DFT results

compound; symmetry; system; experiment; functional; remark; result
(010) Sb5 Se1 Y6 surface; C2/m; 19.2 Å film; -; PBEsol; -; work function 3.98 eV
BaGa2Ge2; P-3m1; -; -; rev-vdW-DF2; -; density of states within about 0.2 eV of the Fermi level 0.252 states/eV per atom
(001) Nb1 Ni2 surface; Cmcm; 11.0 Å film; -; PBEsol; -; surface energy 2.21 J/m2
MnCo3; I4/mmm; (100) surface, 8.6 Å film; -; MEAM (force field); -; surface energy 1.97 J/m2
B2 Bi1 Hf3; P6₃/mmc; -; -; r2SCAN; doubtful; density of states within about 0.4 eV of the Fermi level 0.374 states/eV per atom
Ni2 Pd13; P-1; neutral Pd on the Ni site (Pd_Ni), 30-atom cell; -; r2SCAN; -; "mean outward shift of the defect site's first shell of neighbours 0.035 Å; largest shift of a host atom 0.069 Å"
rutile GeO₂; P4₂/mnm; Ru replacing Ge (Ru_Ge), 1 in 16; -; r2SCAN; -; "lattice constant a 4.417 Å; lattice constant c 2.890 Å; mean distance from the doped site to its 6 nearest neighbours 1.958 Å; change in volume per atom 0.955 %"
Ba1 Ga4 Ir2 Pd1; R-3m; -; -; optB88-vdW; -; calculated band gap 0.00 eV
MnAl₂O₄ spinel; Fd-3m; -; C12 164.8 GPa (single crystal, Brillouin scattering); r2SCAN; "not the ground state; doubtful: two programs disagree under PBEsol"; "elastic constant C12 167.0 GPa; Poisson's ratio (Hill average) 0.317; longitudinal speed of sound in a polycrystal 8.699 km/s"
(110) Co1 Pt1 Zn2 surface; Fm-3m; 6.2 Å film; -; r2SCAN; -; surface energy 1.21 J/m2
P4 S1 Y5; -; thin (100)-oriented layer, about 9 Å thick ({310} on the underlying cubic axes), with Sc for the outermost Y; -; HSE03; -; calculated band gap 0.00 eV
(110) Mg1 Rh1 Ru1 Zr1 surface; F-43m; 6.7 Å film; -; HSE03; -; work function 4.28 eV
Pu2Ni2Sn; P4/mbm; (100) surface, 3.5 Å film; -; PBEsol; not the ground state; surface energy 1.48 J/m2
V15Rh; Pm-3m; neutral V vacancy (site 1 of 4), 32-atom cell; -; PBEsol+DMFT; -; "largest lasting moment of a d shell in the paramagnet 0.360 μB; largest instantaneous moment of a d shell 1.957 μB"
(010) Au3 In5 Sn1 surface; Imm2; 13.9 Å film; -; HSE06; -; calculated band gap 0.00 eV
C1 Hf2 N2 V1; P3m1; Zr replacing Hf (Zr_Hf) (next to 6 N), 1 in 8; -; PBEsol; doubtful: the cells may differ in a second way, such as a distortion that only some of them made, so their differences needn't come from the stated change; density of states within about 0.4 eV of the Fermi level 0.368 states/eV per atom
Ga2 Mn1 O8 W1; Cmmm; -; -; PBEsol; without LO-TO splitting; highest zone-center phonon 852 cm-1
(110) Cr1 Mo1 V2 surface; Fm-3m; 8.4 Å film; -; r2SCAN; -; density of states within about 0.2 eV of the Fermi level 1.037 states/eV per atom
CaY2Ru; P4/mmm; -; -; HSE06; -; calculated band gap 0.00 eV
Ba2 Li1 O6 Os1; Fm-3m; neutral vacant Li site (Va_Li), 40-atom cell, from the pure elements; -; AM05; doubtful: it includes the strain energy of another functional's geometry; formation energy 3.50 eV
V2Pd; Fd-3m; -; -; HSE06; doubtful: the average over energy may be far from the value at the Fermi level itself, and can even change the other way; density of states within about 0.4 eV of the Fermi level 0.662 states/eV per atom
Ba2 Fe1 O6 Zr1; Fm-3m; -; -; PBEsol; -; "density of states within about 0.4 eV of the Fermi level 0.324 states/eV per atom; spin polarisation near the Fermi level -95.30 %; largest spin moment on one atom 1.619 μB"
Ni3 Pd1 Se6; R3; neutral vacant Ni site (Va_Ni) (site 2 of 3), 30-atom cell; -; LDA; -; density of states within about 0.4 eV of the Fermi level 0.609 states/eV per atom
Al3 Ga2 Zr1; -; thin (001)-oriented layer, about 12 Å thick (on the ordered crystal's own axes), with Zn for the outermost Al; -; HISS; -; work function 4.46 eV
Al8 Pd4 Sr1; C2/m; -; -; r2SCAN; -; density of states within about 0.4 eV of the Fermi level 0.269 states/eV per atom
B4 Ni5 Pd3; Cm; -; -; HSE06; doubtful: it includes the strain energy of another functional's geometry; formation energy -0.17 eV/atom
L11 PdAg; -; Cu replacing Pd (Cu_Pd), 1 in 16; -; r2SCAN; -; substitution energy 0.24 eV
ordered Cu₄Si₀.₅Ge₀.₅; P4/m; -; -; HSE06; -; calculated band gap 0.00 eV
Fe5 Ga7 Zr1; C2; neutral vacant Ga site (Va_Ga) (next to 6 Fe, 7 Ga and 1 Zr), 26-atom cell; -; HSE06; -; "density of states within about 0.4 eV of the Fermi level 0.303 states/eV per atom; spin polarisation near the Fermi level -12.58 %; net spin moment of the cell 24.45 μB; largest spin moment on one atom 2.992 μB"
Ge2 Nb1; P3₂12; vanadium replacing Nb, 1 in 9; -; HSE06; -; substitution energy 0.85 eV
TlHfS2F; P21/m; -; -; HSE12; doubtful; hole mass (harmonic mean over directions) 0.591 m_e
(110) Ni3 Y2 surface; Cmce; 6.6 Å film; -; LDA; doubtful: it includes the strain energy of another functional's geometry; surface energy 1.81 J/m2